r²SCAN run on orthorhombic AlFeNb (Amm2, #38) finished: elongation ratio of the Wulff shape = 1.07, Wulff shape flatness = 1.02, surface energy weighted by Wulff facet area fractions = 2.36 J/m^2, formation energy ΔEf for a 5 nm crystallite = -0.037 eV per atom, sphericity (Wulff construction) = 0.97
RPBE run on (110) cubic SnTiNi₂ surface (Fm-3m, #225) finished: E_ads(N) from RPBE = -1.39 eV
r²SCAN run on (0001) trigonal Ga₂Pt₂Mg surface (P-3m1, #164) finished: workfunction = 4.90 eV
r²SCAN run on (101) tetragonal Zn₃Sr₂As₂O₂ surface (I4/mmm, #139) finished: surface energy per unit area = 0.88 J/m^2
r²SCAN+rVV10 run on tetragonal AgTmTe₂ (remark: 4f moments left out) finished: net magnetic moment μ = 0.00 μB/atom
r²SCANh run on Sr24TaW7O48 (P-1) (remark: the magnetic order is undecided) finished: maximum local moment m_max = 0.24 Bohr magnetons, saturation magnetization = 0.01 T
r²SCAN run on tetragonal BeSr₂Si₂O₇ (P-42₁m, #113) finished: density ρ = 3.90 g cm⁻³, energy relative to competing phases = 2 meV/atom, cohesive energy Ec = 6.27 eV per atom
r²SCAN run on orthorhombic Zn₆AgLi (Pmm2, #25) finished: B0 = 84 GPa
HSE run on rhombohedral Cu₃DyS₃ (R-3, #148) (remark: 4f levels left out) finished: computed energy band gap = 2.19 eV; vs experimental value: Cu3DyS3 (trigonal, P-3): band gap 1.6 eV (conductivity)
r²SCAN run on rhombohedral Al₃Fe₁₄Dy₂ (R3m, #160) finished: rigidity modulus = 62 GPa, Young's modulus = 158 GPa
r²SCAN run on Y4TeS2 (R-3m), (10-14) surface finished: surface energy per unit area = 0.85 J/m^2
HSE run on hexagonal NbYN₂ (P6₃/mmc, #194) finished: computed minimum direct band gap = 0.76 eV
the study of doping limits (r²SCAN, against HSE06's band edges) run on rhombohedral ScGaB₂O₆ (R-3, #148) finished: n-type doping limit below the conduction band minimum = 1.09 eV, p-type Fermi-level pinning energy above the valence-band maximum = 1.05 eV
HSE run on Cu2GaAlTe4 (I-4) finished: computed energy band gap = 1.58 eV; vs experimental value: Cu2GaAlTe4 (alloy, I-42d): band gap 1.65 eV (film, optical absorption)
r²SCAN run on orthorhombic Pd₂NdGe (Pnma, #62) (remark: 4f levels left out) finished: computed energy band gap = 0.00 eV
r²SCAN run on ilmenite-type ZnSnO3 (R-3), (0001) surface finished: ionization energy = 7.06 eV